{"formula": "titanium orthosilicate", "sg": "No. 119", "xc": "HSE", "computed band gap [eV]": 3.62}
{"formula": "diamond (carbon)", "case": "under biaxial strain of +1.6% in the (001) plane, other dimensions fixed", "measured": "unstrained C (diamond, Fd-3m): band gap 5.5 eV (300 K)", "xc": "GGA-PBE", "computed band gap [eV]": 3.69}
{"formula": "KTaS3", "sg": "Pm-3m", "xc": "LAK", "computed band gap [eV]": 0.00}
{"formula": "cubic boron nitride", "case": "+3% uniaxial deformation along [110], cell otherwise fixed", "measured": "unstrained BN (zincblende, F-43m): band gap 6.2 eV (298 K)", "xc": "GW (G0W0@PBE)", "computed band gap [eV]": 5.69}
{"formula": "B20 PtAl", "sg": "No. 198", "measured": "band gap 0 eV (a metal, no gap)", "xc": "PW91", "computed band gap [eV]": 0.00}
{"formula": "barium-I", "case": "uniaxial strain ε = -1.2% along [111]", "measured": "unstrained Ba (bcc, Im-3m): band gap 0 eV (a metal, no gap)", "xc": "r²SCAN", "computed band gap [eV]": 0.00}
{"formula": "Nb2Mo3", "sg": "No. 166", "xc": "optB88-vdW", "computed band gap [eV]": 0.00}
{"formula": "anatase TiO2", "sg": "I41/amd", "case": "+2% biaxial strain in the (001) plane", "measured": "unstrained TiO2 (anatase, I41/amd): band gap 3.2 eV (bulk)", "xc": "GW (G0W0@PBE)", "computed band gap [eV]": 3.35}
{"formula": "BaMg2Sb2", "sg": "No. 164", "xc": "GGA-PBE", "computed band gap [eV]": 0.88}
{"formula": "smithsonite (zinc carbonate)", "sg": "No. 167", "xc": "r²SCAN", "computed band gap [eV]": 4.34}
{"formula": "Ga2PAs", "sg": "No. 122", "case": "cell parameters taken from In2PAs", "measured": "unstrained GaP0.5As0.5 (alloy, F-43m): band gap 2.05 eV", "xc": "HSE", "computed band gap [eV]": 0.21}
{"formula": "zinc-blende BP", "sg": "F-43m", "case": "+1.5% biaxial strain in the (110) plane, other dimensions held", "measured": "unstrained BP (zinc blende, F-43m): band gap 2.0 eV", "xc": "GGA-PBEsol", "computed band gap [eV]": 1.04}
{"formula": "Ga2AlN3", "sg": "No. 119", "measured": "Ga2AlN3 (alloy, P63mc): band gap 4.09 eV (film, photoluminescence peak)", "xc": "HSE06@PBE", "computed band gap [eV]": 3.75}
{"formula": "InBPSb", "sg": "R3m", "xc": "TPSS", "computed band gap [eV]": 0.46}
{"formula": "B3 aluminum arsenide", "case": "P = 1.5 GPa", "measured": "AlAs (F-43m) at ambient pressure: band gap 2.16 eV (298 K)", "xc": "revPBE", "computed band gap [eV]": 1.52}
{"formula": "cubic strontium chloride", "case": "P = 4.5 GPa", "measured": "SrCl2 (Fm-3m) at ambient pressure: band gap 7.5 eV (Cl K and L2)", "xc": "HSE06@PBE", "computed band gap [eV]": 6.76}